Calculated properties

Ti₆CO₂ (P3̄1m) was studied in HSE06, where its calculated electronic band gap equals 0.00 eV. HgCs₂Se₂ (C2/m) was studied in HSE06, where its calculated electronic band gap equals 2.58 eV. In the lab, HgCs2Se2 (Pbam) shows an optical gap of 3.0 eV (at an unstated temperature, by diffuse reflectance, on a powder). SiSe₂ (P3̄m1) (-3% uniaxial strain along [11-20]) was studied in SCAN0, where its calculated electronic band gap equals 1.71 eV. As measured, unstrained SiSe2 (phase not stated) has a band gap of 2.4 eV. ScKSiSe₂S₂ (P2₁) (on the lattice of KYSiSe2S2) was studied in SCAN+rVV10, where its calculated electronic band gap equals 2.21 eV. Within PBEsol, SnGaNb₆ (Pm3̄) (on the lattice of Nb6GaGe) is found to have a calculated electronic band gap of 0.00 eV. NiMgO₂ (Pmmm) was studied in PBEsol, where its calculated electronic band gap equals 0.74 eV. V₄O₉ (Pnma) (+1.5% uniaxial strain along [010], other dimensions held) was studied in HSE06 (remark: doubtful: the run may have ended in a false, metastable or unconverged electronic or spin state), where its calculated electronic band gap equals 0.00 eV. ZnHgCd₄Te₆ (P3m1) (+3% uniaxial strain along [0001]) was studied in B3LYP, where its calculated electronic band gap equals 1.25 eV. Within HSEsol, RhGe₂ (Fm3̄m) is found to have a calculated electronic band gap of 0.00 eV. AlFeMnMo (F4̄3m) was studied in HSE06, where its calculated electronic band gap equals 0.00 eV. ZrTi₃O (Pm3̄m) was studied in r2SCAN, where its calculated electronic band gap equals 0.00 eV. Within optB88-vdW, SnCdCu₂S₂Se₂ (Amm2) is found to have a calculated electronic band gap of 0.00 eV. Within HSE03, V₂MgB₆ (P6/mmm) is found to have a calculated electronic band gap of 0.00 eV. Within HSE06, alpha-SnWO₄ is found to have a calculated electronic band gap of 2.17 eV. Measurements on it find a band gap of 1.7 eV (α, approximate). Within PBEsol, ZnCo₂Sc₂ (Immm) is found to have a calculated electronic band gap of 0.00 eV. Within PBEsol, AlGa₂In₅N₈ (P3m1) (+1.12% shear strain between [1-100] and [11-20]) (remark: doubtful: the gap is so narrow that the bands may be crossed or inverted) is found to have a calculated electronic band gap of 0.14 eV. Within MGGAC, Y₂Co₂CIn₂ (C2/m) (at 5 GPa) is found to have a calculated electronic band gap of 0.00 eV. La4Ti3O12 (R-3) (+0.8% biaxial strain in the (0001) plane) was studied in GW (G0W0 from HSE06), where its calculated electronic band gap equals 4.93 eV. Experimentally, unstrained La4Ti3O12 (R-3) has a band gap of 3.95 eV (powder, diffuse reflectance onset). Al₂Rh₄FeIn (P4/mmm) was studied in r2SCAN+rVV10 (remark: not the ground state), where its calculated electronic band gap equals 0.00 eV. Within PBEsol+DMFT, CuAu-I-type MnRh is found to have a calculated electronic band gap of 0.00 eV. Within HSE06, CdH₂ (Pbcn) is found to have a calculated electronic band gap of 1.96 eV. Within HSE06, CuCoLu₂O₆ (R3̄) is found to have a calculated electronic band gap of 1.91 eV. Ga₃B₃N₄As₂ (Amm2) was studied in SCAN+rVV10, where its calculated electronic band gap equals 0.00 eV. Within revTPSS, AlGaCu₂O₄ (P3̄m1) (+1.6% biaxial strain in the (0001) plane) is found to have a calculated electronic band gap of 1.22 eV. In experiments on unstrained CuAl0.5Ga0.5O2 (alloy, R-3m), the band gap is 2.84 eV (optical absorption).